When RuCuTi2 [P4/mmm] is calculated with PBEsol, the calculated bandgap energy is 0.00 eV.

When Zr2RuC [P6_3/mmc] is calculated with PBEsol, the compression modulus is 189 GPa.

We ran PET-MAD-S 1.6 (machine-learned potential) on MgCNi3 [Pm-3m] and found that its minimum optical phonon frequency ω_min at the Γ point (imaginary modes negative) is 159.8 cm⁻¹.

When GeSiC2 [R3m] is calculated with PBEsol, the G_Hill is 148.4 GPa, the VRH Young's modulus is 350.0 GPa, the elastic constant C11 is 426.2 GPa, the elastic constant C12 is 75.62 GPa and the elastic constant C13 is 42.25 GPa.

We ran PBEsol on B3 BeTe (-1% uniaxial deformation along [111]) and found that its atomic volume is 21.9 Å³ per atom.

When CuAu-type InGaP2 (+1.5% equibiaxial strain in (001)) is calculated with LDA (VWN), the calculated minimum direct band gap is 0.732 eV. Experimentally, unstrained InGaP2 (alloy, F-43m) has a band gap of 1.9 eV (295 K).

We ran PBE+D4 on MgLi2O2 [P-3m1] and found that its hole eff. mass (directional harmonic avg.) is 1.248 mₑ, its G_Hill is 85.48 GPa, its VRH Young's modulus is 203.9 GPa, its elastic constant C11 is 235.5 GPa and its elastic constant C12 is 64.21 GPa.

We ran MACE-MPA-0 (machine-learned potential) on Ti2CGe MAX phase [P6_3/mmc] (+3% equibiaxial strain in (0001)) and found that its energy relative to the unstrained structure is 22.19 meV per atom and its avg. in-plane stress (+ = tension) is 8.319 GPa.

When Ca2ZnN2 [I4/mmm] (at 8 GPa) is calculated with HSEsol, the calculated bandgap energy is 1.37 eV. In experiments on Ca2ZnN2 (crystalline Ca2ZnN2, I4/mmm) at ambient pressure, the band gap is 1.6 eV (powder).

We ran PBEsol on ε-Ti2N (+3.6% equibiaxial strain in (001)) and found that its lattice parameter a is 5.080 Å, its c is 2.957 Å, its ρ is 4.776 g/cm^3, its mean nearest-neighbour (NN) spacing is 2.064 Å, its d_min(Ti–first shell) is 2.064 Å and its longest Ti–neighbour distance in the first coordination sphere is 2.151 Å. Measurements on unstrained Ti2N (P42/mnm) find a = 4.945, c = 3.034 Å (diffraction) and a density of 4.913 g/cm³ (X-ray density).

When Al3In [I4/mmm] is calculated with rSCAN, the atomic volume is 18.5 Å³ per atom.

We ran PET-OMAD-S (machine-learned potential) on Mg2RhAu [P4/mmm] and found that its elastic Debye temperature θD is 260.6 K.